DFT results

Q: What does the study of a molecule's splitting in DFT (r2SCAN, on a path from the gas that only a learned potential relaxed) give for a (100)-oriented surface of Zr$_{32}$C$_{31}$ in Pm$\bar{3}$m (remark: on the Zr8C7 side of (100))?
A: The dissociative adsorption barrier of gas-phase H$_2$ (r2SCAN) is 0 eV.

Q: What does r2SCAN meta-GGA give for Ti$_2$FeCo$_3$Si$_2$ in Pn$\bar{3}$m?
A: The formation energy from the elements is -0.6 eV/atom.

Q: What does r2SCAN+rVV10 give for the Ag interstitial in Mg$_{22}$SnTe$_{24}$ in P1?
A: The ΔV on adding one Ag atom is 28.7 Å³ and the Ag-induced change in net cell magnetic moment (one atom added) is 0.00 Bohr magnetons.

Q: What does r2SCAN meta-GGA give for orthorhombic BaCl$_2$ in Pnma?
A: The net magnetization is 0.0 μ_B/atom.

Task: estimate the r2SCAN+rVV10 result for SnICl in Pca2$_1$.
Answer: G 9 GPa and Young modulus 22 GPa

Q: What does r2SCAN meta-GGA give for ordered BaHf$_{0.5}$Ti$_{0.5}$O$_3$ in Fm$\bar{3}$m?
A: The formation energy from the elements is -3.5 eV/atom.

Task: estimate the r2SCAN meta-GGA result for a (310)-oriented surface of ScHfOs$_2$ in Fm$\bar{3}$m.
Answer: E$_{vac}$ − E$_F$ 3.7 eV

Q: What does r2SCAN meta-GGA give for a (111)-oriented surface of YNi$_4$Ru in Cmmm?
A: The surface energy γ is 2.2 J/m^2.

Task: estimate the a calculation of effective masses (r2SCAN on HSE06's structure, without spin-orbit coupling) result for Mg3Ga4O9 in C2/m.
Answer: electron effective mass for density of states calculations 0.32 m0, valence-band DOS effective mass 7.25 m0, mean hole effective mass m$_h$* 4.86 m0, minimum interband spacing to the next-higher band over near-edge electron states 0.49 eV, lightest principal electron mass 0.30 m0 and heaviest principal electron mass 0.35 m0

Q: What does r2SCAN meta-GGA give for KReO$_3$ in Cmmm?
A: The crystal density is 7.14 g/cc, the energy relative to competing phases is 54 meV atom⁻¹, the cohesive energy of the solid is 5.25 eV/atom and the D(E$_F$) is 0.19 per eV per atom.

Q: What does r2SCAN+rVV10 give for ordered InI$_{0.5}$Br$_{0.5}$ in Amm2?
A: The net magnetization is 0.0 μ_B/atom.

Q: What does r2SCAN+rVV10 give for Ba$_5$Sb$_3$ in P6$_3$/mcm?
A: The calculated electronic band gap is 0.2 eV.

Task: estimate the r2SCAN+U result for MnFeRhSb$_2$(PO$_4$)$_6$ in R3.
Answer: formation energy from the elements -2.1 eV/atom

Task: estimate the HSE06 hybrid DFT result for NdTbGaAlO$_6$ in P$\bar{1}$ (remark: 4f levels left out).
Answer: calculated min. direct gap 6.85 eV

Task: estimate the r2SCAN meta-GGA result for TiSi in P2$_1$.
Answer: volume 15 Å³/atom

Task: estimate the HSE06 hybrid DFT result for ordered K$_{0.75}$Na$_{0.125}$Li$_{0.125}$Si in P2$_1$3.
Answer: calculated electronic band gap 2.2 eV

Task: estimate the r2SCAN meta-GGA result for SrSi$_4$O$_9$ in Ama2.
Answer: volume 14 Å³/atom

Task: estimate the r2SCAN meta-GGA result for Cs$_2$NaYBr$_6$ in I4/m.
Answer: formation energy from the elements -2.1 eV/atom

Task: estimate the r2SCAN+U result for ramsdellite-type TiO$_2$.
Answer: volume 11 Å³/atom
In the lab, it shows a volume of 11.43 Å³/atom (diffraction).

Q: What does r2SCAN+rVV10 give for a (101)-oriented surface of HfSe$_2$I$_2$ in C2/m?
A: The surface energy γ is 0.2 J/m^2.

Task: estimate the the study of a defect (r2SCAN+rVV10, against HSE06's band edges) result for F at the O position in claudetite I (As$_2$O$_3$).
Answer: E$_{form}$ (mid-gap Fermi level, growth conditions favoring the defect) 1.24 eV

Task: estimate the HSE06 hybrid DFT result for CuGaCl$_4$ in P$\bar{4}$2c.
Answer: calculated min. direct gap 3.83 eV, crystal density 2.81 g/cc and energy relative to competing phases -43 meV atom⁻¹

Task: estimate the r2SCAN meta-GGA result for Zr$_{32}$Au$_{14}$C$_{16}$PS in P2$_1$/m.
Answer: formation energy from the elements -0.8 eV/atom

Q: What does G0W0 with spin-orbit coupling give for AuScO2 in R-3m?
A: The calculated electronic band gap is 3.2 eV.

Task: estimate the r2SCAN+rVV10 result for a (31$\bar{1}$)-oriented surface of La$_2$Ti$_3$O$_9$ in C2/m (remark: from the mean of two faces 1.8 eV apart; a learned potential puts a cut that couldn't be used 0.09 J/m² lower; the crystal distorts in a learned potential).
Answer: depth of the conduction band minimum below the vacuum level in semilocal DFT 3.25 eV and ionization potential (semilocal DFT) 5.74 eV

Q: What does r2SCAN+rVV10 give for V₁₄SiCH₃Se₂₈ in P3?
A: The volume is 22 Å³/atom.

Task: estimate the r2SCAN meta-GGA result for CaCoPt4AuSn in P4/mmm.
Answer: volume 17 Å³/atom

Q: What does r2SCAN meta-GGA give for RuPt$_2$ in P$\bar{3}$m1?
A: The net magnetization is 0.0 μ_B/atom.

Q: What does r2SCAN+U give for AlVO$_4$ in I$\bar{4}$?
A: The K$_0$ is 8 GPa.

Q: What does HSE06 hybrid DFT give for PaO$_2$(OH)·3H$_2$O in P$\bar{1}$?
A: The calculated electronic band gap is 4.8 eV.

Task: estimate the r2SCAN meta-GGA result for La$_3$Sb$_2$Se$_3$ in I4/mmm.
Answer: volume 29 Å³/atom

Q: What does r2SCAN meta-GGA give for FeNi$_6$Al in Fm$\bar{3}$m?
A: The net magnetization is 0.8 μ_B/atom.